| Crystal | Symmetry | Case | Method | Remark | Result | expt. |
|---|---|---|---|---|---|---|
| Sc2In3Ga3N8 | P3m1 | - | PET-MAD-S 1.6 (machine-learned potential) | - | bulk modulus 153 GPa | - |
| IrMo$_{2}$Nb | P4$_{2}$/mmc | - | HSE | - | density of states N(E) averaged over approximately E$_{F}$ ± 0.2 eV 0.929 states/eV per atom | - |
| Mn$_{5}$Ni | P$\bar{6}$2m | - | OFR2 | - | enthalpy of formation 0.0 eV atom⁻¹ | - |
| C$_{2}$InKO$_{6}$ | R$\bar{3}$ | -0.8% biaxial strain in the (0001) plane | r²SCAN | - | V/N 13 Å3/atom | - |
| Lu2SnSe | R-3m | - | GGA-PBEsol | - | stiffness matrix element C13 58.36 GPa; stiffness matrix element C33 108.1 GPa; stiffness matrix element C44 63.87 GPa; free-carrier plasma energy averaged over all directions 3.082 eV; bare in-plane plasma frequency ω$_{p}$,ab 3.355 eV; free-carrier plasma energy in the c direction 2.446 eV | - |
| gamma′-Ni$_{3}$Ti | - | - | DFT-LDA | - | V/N 11 Å3/atom | Ni3Ti (P63/mmc): volume 11.67 Å³/atom (diffraction) |
| M'-LuO$_{4}$Ta | P2/c | - | DFT-LDA | - | V/N 11 Å3/atom | volume 11.92 Å³/atom (diffraction) |
| AlNiPdTi | F$\bar{4}$3m | - | HSE | - | bulk modulus 174 GPa | - |
| Al$_{2}$MnSi | P6$_{3}$/mmc | - | SevenNet-l3i5 (machine-learned potential) | - | enthalpy of formation -0.4 eV atom⁻¹ | - |
| ordered Ta$_{0.5}$Nb$_{2.5}$Ir | I4/mmm | - | r²SCAN | - | wavenumber of the lowest-lying optical phonon at the Brillouin zone centre (negative if imaginary) 47.86 1/cm | - |
| K2VI3F | Immm | - | PBEsol+SOC | - | magnetic moment 0.4 μB/atom | - |
| GeSi$_{2}$Ta$_{6}$ | P$\bar{6}$2m | - | TM | - | density of states N(E) averaged over approximately E$_{F}$ ± 0.2 eV 0.866 states/eV per atom | - |
| BaSr2CaO4 | P4/mmm | - | DD-PBE0 | - | theoretical E$_{gap}$ 4.8 eV | - |
| MnNi2Zn4 | R-3m | - | PBEsol+SOC | - | magnetic moment 0.5 μB/atom | - |
| Ge$_{2}$HfO$_{8}$Ti | Cmm2 | - | PET-OMAD-S (machine-learned potential) | - | bulk modulus 218 GPa | - |
| Ag$_{2}$F$_{6}$Te | R$\bar{3}$ | - | rVV10 | doubtful | hole conductivity effective mass (directional harmonic mean) 5.793 m₀ | - |
| Al$_{3}$CoNiRu | P4mm | -2% biaxial strain in the (110) plane | HSE | - | theoretical E$_{gap}$ 0.0 eV | - |
| RbLiCdTe2 | I-4m2 | - | rSCAN | - | theoretical E$_{gap}$ 1.9 eV | - |
| Ge$_{2}$Si | I4$_{1}$/amd | - | GGA-PBEsol | - | theoretical min. direct gap 0.465 eV | - |
| CSe$_{2}$TaV | P3m1 | - | r2SCAN+D3(BJ) | without LO-TO splitting | highest phonon wavenumber at q = 0 (without LO–TO splitting) 590 1/cm | - |
| C$_{4}$MoNbTi$_{2}$ | P4mm | - | PET-MAD-S 1.6 (machine-learned potential) | - | bulk modulus 259 GPa | - |
| CdMgSTe | R3m | -1% biaxial strain in the (0001) plane | MS1 | - | V/N 28 Å3/atom | - |
| MoP2 | Fd-3m | - | GGA-PBEsol | - | density of states N(E) averaged over approximately E$_{F}$ ± 0.2 eV 0.755 states/eV per atom; stiffness matrix element C11 51.98 GPa; stiffness matrix element C12 48.69 GPa; stiffness matrix element C44 -1.85 GPa | - |
| Fe$_{2}$GeSiY | I4mm | +0.75% biaxial strain in the (001) plane | r2SCAN+SOC | doubtful: the cells may be in different spin or electronic states, so their differences needn't come from the stated change | magnetic moment 0.3 μB/atom | - |